{"compound": "tetragonal Cr₅Si₃", "method": "DFT (PBE)", "cell volume per atom [Å3/atom]": 11.8, "lab value": "volume = 12.18 Å³/atom (diffraction)"}
{"compound": "Ba4O(IO6)(OH)", "space_group": "Amm2", "method": "an optimally tuned hybrid with spin-orbit coupling", "theoretical VBM–CBM gap [eV]": 3.41}
{"compound": "Rb₂BaCrI₆", "space_group": "P2₁", "method": "r2SCAN+rVV10", "heat of formation [eV per atom]": -1.45}
{"compound": "Au₄In₃Sn₃", "space_group": "P3m1", "method": "r2SCAN meta-GGA", "mass density [g cm⁻³]": 10.46, "decomposition energy ΔE_d (compound minus competing phases) [meV atom⁻¹]": 6, "cohesion energy [eV per atom]": 3.27, "total density of states (TDOS) at E_F [per eV per atom]": 0.32}